DFT results

## LiCdWF8 in I-4
HSE results
maximum absolute site-projected moment within W spheres: 0.50 μ_B

## VTiInCl₆ in C2/c, monoclinic
HSE results
maximum absolute site-projected moment within V spheres: 2.48 μ_B
maximum absolute site-projected moment within Ti spheres: 0.84 μ_B

## SnMnK₂I₆ in R3̄, rhombohedral
HSE results
maximum absolute site-projected moment within Mn spheres: 4.62 μ_B

## PaU2O6 in Immm
HSE results
maximum absolute site-projected moment within U spheres: 2.01 μ_B
maximum absolute site-projected moment within Pa spheres: 0.37 μ_B

## ZnV2O4 in I41/a
HSE results
maximum absolute site-projected moment within V spheres: 1.52 μ_B
measured: ZnV2O4 (phase not stated): ordered moment 0.8 μB (for V, 4.2 K)

## CaMg30NiO32 in P4/mmm
HSE results
maximum absolute site-projected moment within Ni spheres: 1.71 μ_B

## CoNi₃Ca₄Si₈O₂₄ in P2, monoclinic
HSE results
maximum absolute site-projected moment within Co spheres: 2.64 μ_B
maximum absolute site-projected moment within Ni spheres: 1.74 μ_B

## Mn₃F₁₀ in P1̄, triclinic
HSE results
maximum absolute site-projected moment within Mn spheres: 3.28 μ_B

## LiNiPO4 in Cmcm
HSE results
maximum absolute site-projected moment within Ni spheres: 1.74 μ_B
measured: LiNiPO4 (olivine, Pnma): ordered moment 2.2 μB (for Ni)

## Mn₃La₂BaO₉ in P3̄c1, trigonal
HSE results
maximum absolute site-projected moment within Mn spheres: 3.34 μ_B

## double perovskite RhMgLa₂O₆
HSE results
maximum absolute site-projected moment within Rh spheres: 0.57 μ_B

## VIn₃Na₃Cl₈ in R3̄m, rhombohedral
HSE results
maximum absolute site-projected moment within V spheres: 2.53 μ_B

## cobalt(II) pyrovanadate in C2/m, monoclinic
HSE results
maximum absolute site-projected moment within Co spheres: 2.61 μ_B

## AlPbAg₂F₈ in P1̄, triclinic
HSE results
maximum absolute site-projected moment within Ag spheres: 0.33 μ_B
maximum absolute site-projected moment within F spheres: 0.11 μ_B

## GaRuFeNb in F4̄3m, cubic
HSE results
maximum absolute site-projected moment within Fe spheres: 2.61 μ_B
maximum absolute site-projected moment within Nb spheres: 0.10 μ_B

## K2Co2(SO4)3 in P212121
HSE results
maximum absolute site-projected moment within Co spheres: 2.67 μ_B

## PaCr₂SrO₈ in I4̄m2, tetragonal
HSE results
maximum absolute site-projected moment within Cr spheres: 1.51 μ_B

## AgCs₂F₄ in Cmce, orthorhombic
HSE results
maximum absolute site-projected moment within Ag spheres: 0.61 μ_B

## MgCuRb₂F₆ in P4/mmm, tetragonal
HSE results
maximum absolute site-projected moment within Cu spheres: 0.86 μ_B

## FeTi₃P₆O₂₄ in R3, rhombohedral
HSE results
maximum absolute site-projected moment within Fe spheres: 4.08 μ_B
maximum absolute site-projected moment within O spheres: 0.29 μ_B

## TiAgTeO₆ in C2/c, monoclinic
HSE results
maximum absolute site-projected moment within Ag spheres: 0.56 μ_B

## Mn₃MgF₈ in Pm3̄m, cubic
HSE results
maximum absolute site-projected moment within Mn spheres: 4.40 μ_B

## NbZrO₄ in I4₁md, tetragonal
HSE results
maximum absolute site-projected moment within Nb spheres: 0.48 μ_B

## Mn2Nb3VO12 in Pc
HSE results
maximum absolute site-projected moment within Mn spheres: 4.19 μ_B
maximum absolute site-projected moment within V spheres: 0.15 μ_B